First-principles data

## tetragonal Cu2GaZr in P4/mmm
PBEsol results
min. optical phonon freq. at Γ (imag. as negative): 82.85 cm^-1

## trigonal Hg4Mg2Se5Te in P3m1
r2SCAN results
min. optical phonon freq. at Γ (imag. as negative): 15.76 cm^-1

## rhombohedral AlBGa4N6 in R3, +1% [0001] uniaxial strain
PBEsol results
min. optical phonon freq. at Γ (imag. as negative): 159.3 cm^-1
⟨ε∞⟩: 5.622
polarization-averaged long-wavelength refractive index: 2.371
double refraction (ne − no): 0.081

## monoclinic silicon in P2_1/m
r2SCAN results
min. optical phonon freq. at Γ (imag. as negative): 89.39 cm^-1

## hexagonal BaBiRb in P6_3/mmc
GAM results
min. optical phonon freq. at Γ (imag. as negative): 37.47 cm^-1

## tetragonal CdSnTe4Zn2 in I-4
r2SCAN results
min. optical phonon freq. at Γ (imag. as negative): 28.90 cm^-1

## tetragonal CSc2SiTi in P4/mmm, at the lattice parameters of Sc2TiGaC
r2SCAN results
remark: doubtful
min. optical phonon freq. at Γ (imag. as negative): 109.1 cm^-1

## TaMoCo6 in P4/mmm
MACE-MPA-0 (machine-learned potential) results
min. optical phonon freq. at Γ (imag. as negative): 116.5 cm^-1

## orthorhombic SSe2Y2 in Immm
WC results
min. optical phonon freq. at Γ (imag. as negative): 92.85 cm^-1

## cubic zinc peroxide in Pa-3
HSE06 results
min. optical phonon freq. at Γ (imag. as negative): 135.0 cm^-1

## rhombohedral CTiV in R-3m
PBEsol results
min. optical phonon freq. at Γ (imag. as negative): -57.00 cm^-1

## monoclinic AlBiGaIn2P3 in Cm
MACE-MPA-0 (machine-learned potential) results
min. optical phonon freq. at Γ (imag. as negative): 49.32 cm^-1

## 4Hb-tantalum disulfide
HSE06+D3(BJ) results
min. optical phonon freq. at Γ (imag. as negative): 26.09 cm^-1

## tetragonal Ge4Hf3Sb4Zr in I4mm, pressure: 3 GPa
PBEsol results
min. optical phonon freq. at Γ (imag. as negative): 91.20 cm^-1

## Pd2In3 in P-3m1
PET-OMat-S (machine-learned potential) results
min. optical phonon freq. at Γ (imag. as negative): 75.84 cm^-1

## stannite copper zinc germanium sulfide in I-42m
LDA results
min. optical phonon freq. at Γ (imag. as negative): 82.89 cm^-1

## Co3InN in Pm-3m
r2SCAN results
remark: doubtful
min. optical phonon freq. at Γ (imag. as negative): 164.8 cm^-1

## orthorhombic Ga4NP3 in Pmm2
PET-MAD-S 1.6 (machine-learned potential) results
min. optical phonon freq. at Γ (imag. as negative): 97.38 cm^-1

## orthorhombic InN4Sc3 in Pmmm
PBEsol results
min. optical phonon freq. at Γ (imag. as negative): 126.1 cm^-1

## fct iron platinum, +1% [100] uniaxial strain
PBEsol results
min. optical phonon freq. at Γ (imag. as negative): 166.6 cm^-1

## monoclinic GeSe4Sn3 in Cm, pressure: 0.5 GPa
PBEsol results
min. optical phonon freq. at Γ (imag. as negative): 19.05 cm^-1

## trigonal Ge2MgSiY in P3m1
HSE06 results
min. optical phonon freq. at Γ (imag. as negative): 100.8 cm^-1

## L12 Rh3Zr in Pm-3m, +1.2% (111) biaxial strain
HSE03 results
min. optical phonon freq. at Γ (imag. as negative): 152.7 cm^-1

## tetragonal AsGa2InP2 in I-4m2, pressure: 0.5 GPa
PBEsol results
min. optical phonon freq. at Γ (imag. as negative): 69.22 cm^-1
orientation-averaged phonon thermal conductivity at 300 K: 32.28 W/(m K)
κL perpendicular to c at 300 K: 34.83 W/(m K)
average lattice thermal conductivity of the isotopically pure crystal at 300 K: 32.81 W/(m K)

## Ti3InB in Pm-3m
HSE06 results
min. optical phonon freq. at Γ (imag. as negative): 157.7 cm^-1

## monoclinic Pt2S3Se5Ti2 in Pm, +2.25% strain along the [001] axis, no transverse cell relaxation
rVV10 results
min. optical phonon freq. at Γ (imag. as negative): -83.43 cm^-1

## α-cristobalite germania in P4_12_12, +1.5% [100] uniaxial strain
r2SCAN results
min. optical phonon freq. at Γ (imag. as negative): 70.10 cm^-1
⟨ε∞⟩: 2.757
polarization-averaged long-wavelength refractive index: 1.661
measured: unstrained GeO2 (P42/mnm): electronic permittivity 4.4 (along c); unstrained GeO2 (quartz, P3121): refractive index 1.735

## tetragonal As2CsMg4P in P4/mmm
r2SCAN results
min. optical phonon freq. at Γ (imag. as negative): 41.71 cm^-1
⟨ε∞⟩: 6.222
polarization-averaged long-wavelength refractive index: 2.494

## delafossite silver indium oxide in R-3m, -1.2% [1-100] uniaxial strain
PBEsol results
min. optical phonon freq. at Γ (imag. as negative): 83.15 cm^-1

## cubic F6PbTi in Fm-3m, -1.5% [001] uniaxial strain
PBEsol results
min. optical phonon freq. at Γ (imag. as negative): -44.59 cm^-1
⟨ε∞⟩: 2.536
polarization-averaged long-wavelength refractive index: 1.592
double refraction (ne − no): 0.001

## rhombohedral HITeTi in R3m, at the lattice parameters of TiSeHI
HSE06+D3 results
min. optical phonon freq. at Γ (imag. as negative): 104.6 cm^-1

## rhombohedral magnesium telluride in R-3m, -0.5% (0001) biaxial strain
rev-vdW-DF2 results
min. optical phonon freq. at Γ (imag. as negative): 60.88 cm^-1